DFT results

formula & space group & case & method & cell volume per atom [Å³ per atom] & expt. \\
\hline
rock-salt scandium antimonide & - & - & DFT-LDA & 23.8 & volume 24.87 Å³/atom (diffraction) \\
Nb3CN2 & P-6m2 & -3% biaxial strain in the (0001) plane & DFT (PBE) & 10.6 & - \\
BaCoS2 & P4/nmm, #129 & - & PET-OMat-S (machine-learned potential) & 21.8 & volume 23.32 Å³/atom (diffraction) \\
Hf3Al3C5 & P63/mmc, #194 & +0.5% biaxial strain in the (0001) plane & PET-MAD-S 1.6 (machine-learned potential) & 12.0 & - \\